Simulation summary

According to PW91, SiPb in F-43m, no. 216 has an electronic DOS in a window of about ±0.2 eV centered on the Fermi energy of 0.109 states/eV per atom and a total energy with respect to the I-4m2 structure of -130.6 meV/atom.

At the PBEsol level, Hf2TiVO8 in Cm, no. 8 (under biaxial strain of +1.2% in the (001) plane) shows a cell parameter a of 12.91 Å, a b-axis length of 3.899 Å, a cell length c of 6.627 Å, a crystal density of 6.082 g/cm3, a mean NN distance of 1.890 Å and a shortest center-to-vertex distance in the V coordination polyhedron of 1.664 Å.

According to LDA, a two-dimensional crystal of PbSnO2 (uniaxial strain ε_xx = +1.5%, x ∥ shortest lattice vector) (remark: doubtful) has a valence band maximum below the vacuum level of 5.73 eV.

At the r²SCAN+D4 level, calcium bromide (CaBr2) in Pnnm, no. 58 (cell parameters taken from CaCl2) shows a wavenumber of the lowest-lying optical phonon at the Brillouin zone centre (negative if imaginary) of 26.31 cm^-1, an average high-frequency dielectric constant of 3.374 and an orientationally averaged refractive index in the long-wavelength limit of 1.837.

At the PBE level, Mg3CdZn2O6 in P3m1, no. 156 shows a directionally averaged hole effective mass (harmonic mean) of 1.158 m_e.

According to PBEsol, manganese nickel nitride (Mn3NiN) in Pm-3m, no. 221 (under uniaxial strain of +1.5% in the [001] direction, other dimensions fixed) has an electronic DOS in a window of about ±0.2 eV centered on the Fermi energy of 0.968 states/eV per atom, a near-E_F spin polarization of -2.50 %, a maximum spin magnetic moment on a single atom of 2.036 Bohr magnetons, an E(ε) − E(0) of 1.269 meV/atom and a σ (uniaxial, tension positive) of 3.354 GPa.

According to PET-OMAD-S (machine-learned potential), TiReS2Se2 in R3m, no. 160 (remark: doubtful: it includes the strain energy of another functional's geometry) has a ΔE_f of -0.69 eV/atom.

At the PBEsol level, yavapaiite-type BaMoP2O8 (under biaxial strain of +2% in the (001) plane) shows a maximum first-shell P–neighbour separation r_max of 1.567 Å and an ε_zz (z normal to the (001) plane) of -1.655 %.

According to PBE+D3(BJ), MoHfS4 in P-6m2 (on the lattice of MoReS4) has a theoretical band gap of 0.00 eV.

At the PBEsol level, cesium sodium indium chloride (Cs2NaInCl6) in P4/mmm, no. 123 (at 8 GPa) (remark: doubtful) shows a directionally averaged hole effective mass (harmonic mean) of 1.511 m_e.

At the GFN1-xTB (tight binding) level, PbSi3C4 in Pmm2, no. 25 (remark: without LO-TO splitting) shows a maximum zone-center phonon frequency (no LO-TO splitting) of 808 cm^-1.

At the SevenNet-0 (machine-learned potential) level, Al3PAs2 in Imm2, no. 44 shows a bulk modulus of 79 GPa.

At the PBE+U level, Ba2EuGa2Al3 in P63/mmc, no. 194 shows a maximum spin magnetic moment on a single atom of 6.770 Bohr magnetons.

At the HSE06@PBE level, Al4As3PO16 in I-4, no. 82 (under uniaxial strain of +3% in the [001] direction, other dimensions fixed) shows a theoretical minimum vertical band gap of 6.195 eV.

At the PET-MAD-S 1.6 (machine-learned potential) level, MgZn3Sb2S in P4/mmm, no. 123 shows a Voigt–Reuss–Hill shear modulus of 20.77 GPa, a modulus of elasticity (Hill average) of 55.12 GPa, a stiffness matrix element C11 of 86.58 GPa, a stiffness matrix element C12 of 38.75 GPa, a stiffness matrix element C13 of 22.85 GPa and a stiffness matrix element C33 of 139.4 GPa.

At the PBE+D3 level, ordered Si1.5Ge0.5C in Cm, no. 8 shows a volume of 13.1 Å^3/atom.

At the GFN1-xTB (tight binding) level, ordered Ge0.5Si2.5N4 in Pm, no. 6 ((001)-plane biaxial strain: +2%, cell clamped out of plane) shows a theoretical minimum vertical band gap of 3.672 eV.

At the vdW-DF-C09 level, TiMo2NbS8 in P3m1, no. 156 (under biaxial strain of -1% in the (0001) plane) shows an electronic DOS in a window of about ±0.4 eV centered on the Fermi energy of 0.277 states/eV per atom.

According to optB88-vdW, WZrSe4 in P-6m2, no. 187 (remark: doubtful) has an electronic DOS in a window of about ±0.2 eV centered on the Fermi energy of 0.188 states/eV per atom.

According to PET-OMAD-S (machine-learned potential), Zn5S3SeTe in Imm2 (-1% biaxial strain in the (001) plane) has a volume of 21.3 Å^3/atom.

According to LAK, TaOTe in Cmmm, no. 65 has an electronic DOS in a window of about ±0.2 eV centered on the Fermi energy of 0.533 states/eV per atom.

According to SevenNet-0 (machine-learned potential), Pt8Al2Te in P4/mmm has a ΔE_f of -0.54 eV/atom.

At the PBEsol level, Ni2PAs in C2/m shows a cell parameter a of 11.48 Å, a b-axis length of 3.490 Å, a cell length c of 6.058 Å, a crystal density of 7.139 g/cm3, a mean NN distance of 2.290 Å and an angle between the a and c axes of the conventional cell of 121.1 °.

At the PET-OMat-S (machine-learned potential) level, CoNiAl2 in R3m, no. 160 shows a wavenumber of the lowest-lying optical phonon at the Brillouin zone centre (negative if imaginary) of 110.6 cm^-1.

According to LDA, Ag4TeO5 in P-1, no. 2 (remark: doubtful: it includes the strain energy of another functional's geometry) has a ΔE_f of -0.56 eV/atom.

According to revPBE, B2 cesium hydride (sheared by +0.75% between the [110] and [001] axes) has a directionally averaged hole effective mass (harmonic mean) of 0.539 m_e.

At the revPBE+D3(BJ) level, InGa2AlO6 in R3, no. 146 (remark: doubtful) shows a directionally averaged hole effective mass (harmonic mean) of 1.568 m_e.

At the PBE level, ZrTa3Si4 in Pmm2 shows an electronic DOS in a window of about ±0.2 eV centered on the Fermi energy of 0.468 states/eV per atom.

At the GFN1-xTB (tight binding) level, zinc blende Sn0.5Ge0.5 (-1% [111] uniaxial strain) shows an E(ε) − E(0) of 0.578 meV/atom and a σ (uniaxial, tension positive) of -0.686 GPa.

At the PBE level, NiCuAl2 in R3m, no. 160 shows a volume of 13.6 Å^3/atom.

According to PBE+D3(BJ), WMoS2Se2 in P-6m2, no. 187 (under biaxial strain of +1% in the (0001) plane) has a volume of 18.8 Å^3/atom.

Experiment gives unstrained BaTiO3 (P4mm) a density of 6.01 g/cm³ (ceramic, sintered, made by direct writing, near full density). Experiment gives unstrained BaTiO3 (R3m) a = 5.655, c = 6.955 Å (diffraction). According to PBEsol, rhombohedral barium titanate (-1.5% [0001] uniaxial strain) has a cell parameter a of 5.660 Å, a cell length c of 6.840 Å, a crystal density of 6.121 g/cm3, a mean NN distance of 2.063 Å, a shortest center-to-vertex distance in the O coordination polyhedron of 1.890 Å and a maximum first-shell O–neighbour separation r_max of 1.890 Å.